Simulation summary

monoclinic MgHfTi2O7 in No. 5, neutral lithium interstitial defect, 33-atom cell by PBEsol => calculated largest energy gap near the Fermi level 3.458 eV, calculated energy gap between occupied and unoccupied states 0.285 eV
monoclinic K2PbZrSe4 in No. 10, rubidium dopant on a potassium site (site 1 of 2), 1 in 8 by HSEsol => calculated largest energy gap near the Fermi level 0.973 eV, calculated energy gap between occupied and unoccupied states 0.973 eV
M-type GdTaO4 in No. 15, ruthenium dopant on a tantalum site, 1 in 4 by CAM-B3LYP (remark: doubtful) => calculated largest energy gap near the Fermi level 5.606 eV
La3Au3Bi4 in I-43d by HSE06 => calculated largest energy gap near the Fermi level 0.756 eV, calculated energy gap between occupied and unoccupied states 0.756 eV
Al7As5Sb2 in Imm2, Ge substituting for As (site 2 of 3), 20% Ge by vdW-DF (remark: doubtful) => calculated largest energy gap near the Fermi level 0.463 eV
monoclinic ZrSe3 in No. 11 by DSH => calculated largest energy gap near the Fermi level 1.250 eV, calculated energy gap between occupied and unoccupied states 1.250 eV; vs experiment: optical gap 1.1 eV (for indirect transitions, at room temperature, from a Tauc plot of absorption, on a single crystal)
orthorhombic Ta2O5 in No. 65, neutral oxygen vacancy defect (site 2 of 3), 28-atom cell by HSE06@PBE => calculated largest energy gap near the Fermi level 2.539 eV, calculated energy gap between occupied and unoccupied states 1.512 eV; vs experiment: undoped Ta2O5 (Amm2): band gap 4.0 eV (powder, diffuse reflectance)
orthorhombic ZnTa2O6 in No. 44, chlorine dopant on an oxygen site (site 2 of 3), 1 in 24 by HSE06 => calculated largest energy gap near the Fermi level 4.244 eV, calculated energy gap between occupied and unoccupied states 0.000 eV; vs experiment: undoped ZnTa2O6 (Pbcn): band gap 4.36 eV
orthorhombic AuInTe2 in No. 60, neutral lithium interstitial defect, 32-atom cell by rVV10 => calculated largest energy gap near the Fermi level 0.706 eV, calculated energy gap between occupied and unoccupied states 0.000 eV
Y2SSe2 in Cmcm, Sb substituting for S, 1 in 6 by HSE06 => calculated largest energy gap near the Fermi level 0.679 eV, calculated energy gap between occupied and unoccupied states 0.000 eV
orthorhombic RbLiCl2 in No. 63 by TM => calculated largest energy gap near the Fermi level 5.181 eV, calculated energy gap between occupied and unoccupied states 5.181 eV
chalcopyrite CdGeAs2 in I-42d, P substituting for As, 1 in 16 by r2SCAN+D3(BJ)-ATM => calculated largest energy gap near the Fermi level 0.240 eV, calculated energy gap between occupied and unoccupied states 0.240 eV; vs experiment: undoped CdGeAs2 (I-42d): band gap 0.57 eV
spinel MgIn2Se4 by CAM-B3LYP => calculated largest energy gap near the Fermi level 4.268 eV, calculated energy gap between occupied and unoccupied states 4.268 eV
tetragonal GdBi2O4Cl in No. 123, tellurium dopant on a chlorine site, 1 in 4 by HSE06 (remark: doubtful: the run may have ended in a false, metastable or unconverged electronic or spin state) => calculated largest energy gap near the Fermi level 1.495 eV, calculated energy gap between occupied and unoccupied states 0.000 eV, total spin magnetic moment of the cell 28 μ_B; vs experiment: undoped GdBi2O4Cl (P4/mmm): band gap 2.34 eV (powder, diffuse reflectance)
monoclinic Ga4Al2P3Sb3 in No. 8, silicon dopant on an aluminum site (next to 4 Sb), 25% Si by rVV10 => calculated largest energy gap near the Fermi level 0.540 eV, calculated energy gap between occupied and unoccupied states 0.000 eV
triclinic In5Al2P7 in No. 1, tin dopant on an aluminum site (site 1 of 2), 1 in 4 by HSE06 => calculated largest energy gap near the Fermi level 1.468 eV, calculated energy gap between occupied and unoccupied states 0.000 eV